Calculations on BiGeLiS<sub>3</sub> (P3m1) with DFT (PBEsol) yield an atomic volume of 20.4 A^3/atom.
Calculations on Co<sub>7</sub>Nb<sub>3</sub>NiTi (R3m) with DFT (PBEsol) yield an atomic volume of 12.1 A^3/atom.
With r2SCAN meta-GGA, we obtain for C<sub>3</sub>OZr<sub>4</sub> (R-3m) an atomic volume of 12.9 A^3/atom.
With CHGNet 0.3.0 (machine-learned potential), we obtain for ordered MgSe<sub>0.125</sub>Te<sub>0.875</sub> (Pmm2) (under uniaxial strain of +1.5% in the [010] direction) an atomic volume of 33.6 A^3/atom.
Experimentally, FRb (Fm-3m) has a volume of 22.43 Å³/atom (diffraction). With PET-OMAD-S+D3(BJ) (machine-learned potential), we obtain for rock-salt FRb an atomic volume of 21.2 A^3/atom.
With r2SCAN+rVV10, we obtain for Fe6InGaB (P-6) (no spin) an atomic volume of 11.1 A^3/atom.
Experimentally, N2Np (Fm-3m) has a volume of 12.57 Å³/atom (298 K, diffraction). Calculations on N<sub>2</sub>Np (Fm-3m) with DFT (PBEsol) yield an atomic volume of 11.5 A^3/atom.
Calculations on AgNiRhRu<sub>3</sub> (Amm2) with DFT (PBEsol) yield an atomic volume of 13.6 A^3/atom.
When unstrained Ti2Sn (P63/mmc) is measured, the volume is 17.81 Å³/atom (diffraction). With PET-MAD-S 1.6 (machine-learned potential), we obtain for Ti2Sn (P63/mmc) (+1.5% uniaxial strain along [11-20]) an atomic volume of 18.3 A^3/atom.
Calculations on Co<sub>2</sub>Fe<sub>5</sub>Ni (R3m) with EAM (force field) yield an atomic volume of 11.5 A^3/atom.
Calculations on Pt<sub>4</sub>S<sub>10</sub>Sn (C2/m) (under an applied pressure of 6 GPa) with r2SCAN+D3(BJ) yield an atomic volume of 17.3 A^3/atom.
With r2SCAN-L, we obtain for GaMnRh<sub>2</sub> (Fm-3m) (ferromagnetic alignment) an atomic volume of 13.8 A^3/atom.
With PET-MAD-S 1.6 (machine-learned potential), we obtain for Bi<sub>2</sub>Hf<sub>6</sub>Zn (P-62m) an atomic volume of 22.0 A^3/atom.
Calculations on Au<sub>2</sub>CdGeS<sub>4</sub> (Pmn2<sub>1</sub>) ((100) in-plane biaxial strain of -0.8%) with r2SCAN meta-GGA yield an atomic volume of 23.1 A^3/atom.
Calculations on Mo<sub>2</sub>NbNi (R-3m) with r2SCAN+rVV10 yield an atomic volume of 15.1 A^3/atom.
Calculations on ordered Cd<sub>0.5</sub>Zn<sub>0.5</sub>CuO<sub>2</sub> (Cmmm) with DFT (PBEsol) yield an atomic volume of 10.3 A^3/atom.
With r2SCAN meta-GGA, we obtain for B<sub>6</sub>Co<sub>21</sub>Ga<sub>2</sub> (Fm-3m) an atomic volume of 9.7 A^3/atom.
In the lab, O2Si (P41212) shows a volume of 14.27 Å³/atom (diffraction). With DFT (PBEsol), we obtain for low cristobalite (O<sub>2</sub>Si) an atomic volume of 14.9 A^3/atom.
Calculations on Ca2CN2H2 (P-3m1) with HSE06 hybrid DFT yield an atomic volume of 14.1 A^3/atom.
Calculations on Nb<sub>11</sub>Ti (Immm) with DFT (PBEsol) yield an atomic volume of 17.4 A^3/atom.
With r2SCAN+D3(BJ), we obtain for CrS<sub>6</sub>V<sub>2</sub> (C2/m) an atomic volume of 16.9 A^3/atom.
Calculations on Mo<sub>3</sub>SSe<sub>5</sub> (Cm) ((001) in-plane biaxial strain of -1.5%) with MACE-MPA-0+D3(BJ) (machine-learned potential) yield an atomic volume of 19.3 A^3/atom.
With DFT (PBEsol), we obtain for Cd<sub>2</sub>GeSe<sub>4</sub> (Aem2) (remark: doubtful: it relaxed to a cell whose proportions differ from the given one's by over 8%) an atomic volume of 26.1 A^3/atom.
Calculations on ordered Si<sub>0.5</sub>Ge<sub>0.5</sub> (P3m1) with PET-OMat-S (machine-learned potential) yield an atomic volume of 21.9 A^3/atom.
Calculations on FeIr<sub>2</sub>V (Pmmm) with AM05 yield an atomic volume of 12.9 A^3/atom.
Calculations on Co<sub>2</sub>TaV (P2<sub>1</sub>/m) with PET-MAD-S 1.6 (machine-learned potential) yield an atomic volume of 13.0 A^3/atom.
With r2SCAN-L, we obtain for Fe<sub>3</sub>IrN (Pm-3m) an atomic volume of 11.3 A^3/atom.
With DFT (PBEsol), we obtain for FeZn6 (Fm-3m) (+1% biaxial strain in the (111) plane) an atomic volume of 14.3 A^3/atom.
With HSE06 hybrid DFT, we obtain for Ta6CuP2 (P-62m) an atomic volume of 15.8 A^3/atom.
Calculations on MoCr7 (I4/mmm) (at 6 GPa) with DFT-LDA yield an atomic volume of 11.2 A^3/atom.
Calculations on Hg4SSe3 (Amm2) with DFT (PBEsol) yield an atomic volume of 28.1 A^3/atom.
With r2SCAN+D3(BJ), we obtain for Br<sub>3</sub>CF<sub>3</sub>Ge (C2/m) (under an applied pressure of 1 GPa) an atomic volume of 22.1 A^3/atom.